Computed values

Task: estimate the PBE result for tetragonal Al₂Na₂PbSi [P4mm] (remark: doubtful).
Answer: density of states within about 0.2 eV of the Fermi level 0.195 states/eV per atom

Q: What does rev-vdW-DF2 give for trigonal GeSSe [P3m1] (remark: without LO-TO splitting)?
A: The highest zone-center phonon is 336 cm-1.

Q: What does PW91 give for hcp Ni?
A: The magnetic moment is 0.62 μB/atom.
As measured, Ni (fcc, Fm-3m) has a saturation moment per atom of 0.61 μB (298 K).

Q: What does LDA give for tetragonal Ge₅Pb [I-4m2]?
A: The elastic constant C33 is 101.3 GPa, the elastic constant C44 is 48.20 GPa, the Poisson's ratio (Hill average) is 0.233, the longitudinal speed of sound in a polycrystal is 4.189 km/s, the transverse speed of sound in a polycrystal is 2.472 km/s and the elastic Debye temperature is 282.0 K.

Q: What does GFN1-xTB (tight binding) give for trigonal Ge₃Si₈Sn [P3m1] (+2.4% biaxial strain in the (0001) plane)?
A: The volume is 24.1 Å³/atom.

Q: What does optB88-vdW give for Al3B5P8 [Pmm2]?
A: The hole mass (harmonic mean over directions) is 0.500 m_e.

Q: What does PBEsol give for Li2Si [R-3m] (-2% uniaxial strain along [0001])?
A: The volume is 16.4 Å³/atom.

Task: estimate the PBEsol result for Ga4AlAs5 [I-4].
Answer: density 4.964 g/cm³, mean distance to the nearest neighbour 2.454 Å, lattice constant a 8.962 Å, lattice constant c 5.668 Å and mean distance from the As site to its 4 nearest neighbours 2.454 Å

Q: What does PBEsol give for CrO [P42/mmc] (-0.8% biaxial strain in the (001) plane)?
A: The electron effective mass is 0.57 m_e.

Task: estimate the LDA result for monoclinic ordered Sn₀.₂₅Ge₀.₆₂₅Si₀.₁₂₅ [C2].
Answer: volume 24.7 Å³/atom

Task: estimate the PBEsol result for orthorhombic ordered Cd₀.₂₅Zn₀.₇₅Se [Amm2] (remark: without LO-TO splitting).
Answer: highest zone-center phonon 228 cm-1

Q: What does PET-OMat-S (machine-learned potential) give for rhombohedral GaO₆Sc₃ [R3] (+1% biaxial strain in the (0001) plane, other dimensions held)?
A: The energy relative to the unstrained cell is 3.169 meV/atom and the mean in-plane stress, positive in tension is 4.309 GPa.

Q: What does revTPSS give for hexagonal AgFe₆Ni [P-6m2] (remark: doubtful: it includes the strain energy of another functional's geometry)?
A: The formation energy is 0.31 eV/atom.

Q: What does LDA give for shandite-type Ni₃S₂Sn₂ [R-3m] (at 10 GPa)?
A: The density of states within about 0.2 eV of the Fermi level is 0.445 states/eV per atom.

Task: estimate the PBE result for MnNbO4 [Cmmm] (remark: not the ground state; doubtful: the gap is so narrow that the bands may be inverted).
Answer: electron effective mass 0.94 m_e

Task: estimate the SevenNet-l3i5 (machine-learned potential) result for rhombohedral ordered SnTe₁.₅Se₀.₅ [R-3m].
Answer: volume 33.8 Å³/atom

Q: What does PBEsol give for MnZn3SeTe3 [Amm2] (at 4 GPa)?
A: The largest spin moment on one atom is 4.030 μB.

Task: estimate the LDA (VWN) result for hexagonal MoP [P-6m2] (-2.4% uniaxial strain along [0001], other dimensions held).
Answer: density of states within about 0.2 eV of the Fermi level 0.388 states/eV per atom and mean Fermi velocity 6.279 10⁵ m/s

Task: estimate the PBEsol result for hexagonal Hf₂N₂S [P6₃/mmc] (-3% biaxial strain in the (0001) plane).
Answer: volume 13.3 Å³/atom

Q: What does PET-OMat-S (machine-learned potential) give for cubic KNbO₆SrW [F-43m]?
A: The shear modulus (Hill average) is 58.51 GPa, the Young's modulus (Hill average) is 157.3 GPa, the elastic constant C11 is 234.7 GPa, the elastic constant C12 is 134.8 GPa, the elastic constant C44 is 65.04 GPa and the Poisson's ratio (Hill average) is 0.344.

Q: What does PBEsol give for monoclinic CN₂NbW₂ [Cm] (-0.75% biaxial strain in the (001) plane)?
A: The longest distance from W to its first shell of neighbours is 2.230 Å and the strain normal to the (001) plane is 0.514 %.

Q: What does SevenNet-l3i5 (machine-learned potential) give for ScInSiGeO7 [C2] (C2 order with 100% unlike pairs)?
A: The shear modulus (Hill average) is 53.53 GPa, the Young's modulus (Hill average) is 142.3 GPa, the highest zone-centre vibration of the computed cell is 1029 cm⁻¹, the energy relative to the P1 order is 0.268 meV/atom, the Poisson's ratio (Hill average) is 0.329 and the longitudinal speed of sound in a polycrystal is 6.870 km/s.

Q: What does LDA give for orthorhombic ordered CdSe₀.₂₅Te₀.₇₅ [Pmm2] (remark: doubtful: it includes the strain energy of another functional's geometry)?
A: The energy relative to the Pm structure is -6.09 meV/atom.

Q: What does PBEsol give for low cristobalite (O₂Si) (+2% uniaxial strain along [110])?
A: The hole mass (harmonic mean over directions) is 1.691 m_e, the energy relative to the unstrained cell is 0.540 meV/atom and the uniaxial stress, positive in tension is 1.040 GPa.

Task: estimate the r2SCAN result for hexagonal Al₄LaRh₆Y [P6/mmm] (on the lattice of LaYRh6Sn4) (remark: doubtful).
Answer: density of states within about 0.4 eV of the Fermi level 0.669 states/eV per atom

Q: What does PET-OMat-S (machine-learned potential) give for CuMgSe2 [R3m]?
A: The volume is 23.8 Å³/atom.

Q: What does HSE06@PBE give for a sheet of WMoSe4 (+2.4% uniaxial strain along a shortest lattice vector, other dimensions held)?
A: The electron affinity is 3.40 eV.

Q: What does LDA (VWN) give for CdCl2-type CoCl2 [R-3m]?
A: The largest spin moment on one atom is 2.483 μB.
Measurements on CoCl2 (R-3m) find an ordered moment of 3.1 μB (rhombohedral, for Co, neutron diffraction).

Q: What does PBEsol give for cubic Mn₄N [Pm-3m] (remark: doubtful)?
A: The density of states within about 0.2 eV of the Fermi level is 0.951 states/eV per atom, the spin polarisation near the Fermi level is 59.39 % and the largest spin moment on one atom is 2.967 μB.
Experiment gives it an ordered moment of 3.9 μB (for Mn, corner site, neutron diffraction).

Q: What does PBEsol give for monoclinic AlLa₂MnO₆ [C2/m]?
A: The magnetic moment is 0.40 μB/atom.

Task: estimate the r2SCAN result for tetragonal ordered RbBr₀.₅I₀.₅ [P4/mmm].
Answer: volume 46.5 Å³/atom

Task: estimate the LDA result for W [Im-3m].
Answer: bulk modulus 345 GPa
Experiment gives W (Im-3m) a bulk modulus of 308 GPa (bcc, earlier compression experiment).